At the GFN1-xTB (tight binding) level, hexagonal ordered Ta$_{0.5}$Nb$_{0.5}$WS$_2$Se$_2$ [P$\bar{6}$m2, No. 187] (remark: without LO-TO splitting) shows a highest optical phonon frequency at Γ of 358 1/cm.

According to PBE+D3(BJ), monoclinic GeSSe [P2/m, No. 10] (remark: without LO-TO splitting) has a highest optical phonon frequency at Γ of 344 1/cm.

According to PET-OMat-S+D3(BJ) (machine-learned potential), a two-dimensional structure of SnS$_2$ (tin sulfide) (under an in-plane biaxial strain of +3%) (remark: without LO-TO splitting) has a highest optical phonon frequency at Γ of 334 1/cm.

According to PET-OMat-S (machine-learned potential), trigonal Al$_6$N$_5$Sb [P3m1, No. 156] (remark: without LO-TO splitting) has a highest optical phonon frequency at Γ of 796 1/cm.

According to revPBE, hexagonal KZnP (potassium zinc phosphide) [P6$_3$/mmc, No. 194] ((0001) biaxial strain, ε = -1%) (remark: without LO-TO splitting) has a highest optical phonon frequency at Γ of 311 1/cm.

According to DFT-PBE, cubic ScN ((001) biaxial strain, ε = -1%) (remark: without LO-TO splitting) has a highest optical phonon frequency at Γ of 317 1/cm. When ScN (Fm-3m) is measured, the highest zone-centre phonon is 340.7 cm⁻¹ (film, spectroscopic ellipsometry).

At the DFT-PBE level, cubic ZrO$_2$ [Fm$\bar{3}$m, No. 225] (remark: without LO-TO splitting) shows a highest optical phonon frequency at Γ of 550 1/cm. Experimentally, ZrO2 (monoclinic, P21/c) has a highest zone-centre phonon of 753 cm⁻¹ (powder, Raman spectroscopy).

At the SevenNet-l3i5 (machine-learned potential) level, orthorhombic V$_3$Mn$_3$Sn$_2$ intermetallic [Amm2, No. 38] (remark: without LO-TO splitting) shows a highest optical phonon frequency at Γ of 297 1/cm.